Computed values

[SevenNet-0 (machine-learned potential)] ordered InP0.2As0.8 (space group I-4), +2% equibiaxial strain in (001): atomic volume = 29 A^3/atom
[PET-OMat-S (machine-learned potential)] ordered ZnSe0.5Te0.5 (space group R3m): atomic volume = 27 A^3/atom
[DFT-PBE] Co4Al3Fe (space group P4/mmm), ordered, space group P4/mmm, 33% unlike pairs: atomic volume = 12 A^3/atom
[DFT-r2SCAN] CaMg2Sb2 (space group P-3m1): atomic volume = 29 A^3/atom; vs measured: volume 28.51 Å³/atom (diffraction)
[PBE+D3] SnGeSi2O8 (space group Cmmm): atomic volume = 10 A^3/atom
[MACE-MPA-0 (machine-learned potential)] ordered Ge1.5Si1.5N4 (space group P-6): atomic volume = 12 A^3/atom
[DFT-PBE] InGa2P3 (space group Cc): atomic volume = 23 A^3/atom
[DFT-PBEsol] InGaAlN3 (space group P3m1), +1.5% equibiaxial strain in (0001): atomic volume = 13 A^3/atom
[AM05] Lu2O3 (space group R-3): atomic volume = 14 A^3/atom; vs measured: Lu2O3 (I213): volume 14.02 Å³/atom (diffraction)
[rVV10] GeBi2Sb2Se7 (space group P3m1), -0.5% equibiaxial strain in (0001): atomic volume = 28 A^3/atom
[DFT-PBEsol] vacancy-ordered double perovskite Cs2TeCl6 (space group Fm-3m), +2% equibiaxial strain in (001): atomic volume = 32 A^3/atom; vs measured: unstrained Cs2TeCl6 (Fm-3m): volume 31.69 Å³/atom (diffraction)
[MACE-MPA-0 (machine-learned potential)] InB5As2Sb4 (space group P3m1): atomic volume = 19 A^3/atom
[PET-MAD-S 1.6 (machine-learned potential)] HfZr4Ti3Si8 (space group Pm), +0.75% equibiaxial strain in (001): atomic volume = 17 A^3/atom
[PET-OMat-S (machine-learned potential)] In2Ga2AlP5 (space group R3m): atomic volume = 23 A^3/atom
[DFT-PBE] Mn3Co2Ni (space group P4/mmm), -1.6% equibiaxial strain in (001): atomic volume = 12 A^3/atom
[DFT-r2SCAN] beta-Sn3N4: atomic volume = 17 A^3/atom